* PdTc2O8 (P-4): vdW-DF3-opt2 volume per atom 16.6 A^3/atom
* BaSiO3 (P63/mmc): r²SCAN volume per atom 12.9 A^3/atom
* SbAsTe₂Se (P3m1, #156): r2SCAN+rVV10 volume per atom 29.0 A^3/atom
* Lu2O2Se (P63/mmc): r2SCAN+rVV10 volume per atom 16.0 A^3/atom
* In2AlAsSe3 (P2221): r2SCAN+rVV10 volume per atom 27.4 A^3/atom
* ScSbTe3 (R-3): r2SCAN+D4 volume per atom 32.7 A^3/atom
* Ta₅TiB₁₂ (P6/mmm, #191): r²SCAN volume per atom 9.0 A^3/atom
* Mg3HgS8 (R-3): r2SCAN+rVV10 volume per atom 19.5 A^3/atom
* Mo₃Ga₄Mn₂BeMgO₁₆ (P3m1, #156): HSE06 volume per atom 10.6 A^3/atom
* CaCs₂P₂O₆ (R3̄m, #166): r2SCAN+rVV10 volume per atom 16.1 A^3/atom
* ZnGe₃Si₄As₂ (I4̄m2, #119): r²SCAN volume per atom 21.4 A^3/atom
* HgCuK₂SiAs₃ (Pm, #6): r2SCAN+rVV10 volume per atom 29.1 A^3/atom
* Cu2AlO4 (P2/m): r2SCAN+U volume per atom 11.7 A^3/atom
* ZnLu₂S₄ (P3m1, #156): r2SCAN+rVV10 volume per atom 22.2 A^3/atom
* CdSe (Pm3̄n, #223): r²SCAN volume per atom 35.8 A^3/atom [measured: CdSe (P63mc): volume = 28.05 Å³/atom (diffraction)]
* MoNi₃Cu₄O₈ (R3̄m, #166): r²SCAN volume per atom 11.1 A^3/atom
* AgNaI₂ (P4/mmm, #123): r2SCAN+rVV10 volume per atom 29.8 A^3/atom
* CaMnB4 (Pbam): r²SCAN volume per atom 9.7 A^3/atom
* Zn₃Hg₃Se₂S₄ (P4̄m2, #115): r2SCAN+rVV10 volume per atom 23.3 A^3/atom
* GaZnScCaAs₂O₂ (R3m, #160): r²SCAN volume per atom 17.6 A^3/atom
* Ti₁₈Sc₁₇N₃₆ (I4̄m2, #119): r²SCAN volume per atom 10.4 A^3/atom
* TiRe4N3 (P-6m2): revTPSS volume per atom 10.9 A^3/atom
* hR24-WB₃: r²SCAN volume per atom 9.1 A^3/atom
* Mn9As3Te4 (I-4m2): r²SCAN volume per atom 24.8 A^3/atom
* AlV3O6F2 (Pmma): r2SCAN+U volume per atom 10.0 A^3/atom
* C₂ON₂ (Pbcn, #60): r²SCAN volume per atom 6.6 A^3/atom
* NbTi₁₄AlN₁₆Br₁₅Cl (P4mm, #99): r2SCAN+rVV10 volume per atom 20.8 A^3/atom
* MoS₂ (P6̄m2, #187): r2SCAN+rVV10 volume per atom 19.8 A^3/atom [measured: MoS2 (R3m): volume = 17.61 Å³/atom (diffraction)]
* AlSi₄As (Pmn2₁, #31): r²SCAN volume per atom 21.1 A^3/atom
* Na3Ni2Al3Si14 (R-3m): HSE06 volume per atom 19.1 A^3/atom
* Au₄Pd₂Sc₃ (I4/mmm, #139): r²SCAN volume per atom 17.8 A^3/atom
* IrZnAs (C2/m): r²SCAN volume per atom 16.4 A^3/atom